We ran r2SCAN meta-GGA on Vac(N)⁰ in C1 Hf1 N1 Zr1 (P3m1) (36-atom cell) and found that its density of states within about 0.4 eV of the Fermi level is 0.295 states/eV per atom. In experiments on bulk GeO2 (rutile, P42/mnm), the band gap is 4.6 eV (single crystal, spectroscopic ellipsometry). We ran HSE06@PBE on the (001) surface of alpha-cristobalite GeO2 (P41212) (7.3 Å film) and found that its calculated smallest direct gap is 3.719 eV. We ran GGA-PBEsol on ordered Hf₀.₇₅Zr₀.₂₅SiC₂ (Cm) and found that its mean electron effective mass is 0.62 electron masses. We ran HSE06@PBE on an ordered Mg₀.₅Zn₀.₅O(101̄0) slab (R3̄m) (5.3 Å film) and found that its ionization potential is 6.26 eV. When a neutral S vacancy in rock-salt CdS (Fm-3m) (32-atom cell) is calculated with GGA-PBE, the calculated gap between filled and empty levels is 0.000 eV. When Ir1 Ni1 Si2 (Pmc2₁) is calculated with MACE-MPA-0 (machine-learned potential), the bulk modulus is 178 GPa. We ran GGA-PBEsol on a neutral Cu-on-Se antisite in Zr2CuSe4 (I41/amd) (28-atom cell) and found that its density of states within about 0.4 eV of the Fermi level is 0.427 states/eV per atom. When Vac(Sb)⁰ (next to 2 Ga and 2 In) in ordered In₀.₂₅Ga₀.₇₅Sb₀.₇₅As₀.₂₅ (Amm2) (32-atom cell, from the pure elements) is calculated with r2SCAN+D3(BJ)-ATM, the formation energy is 1.60 eV.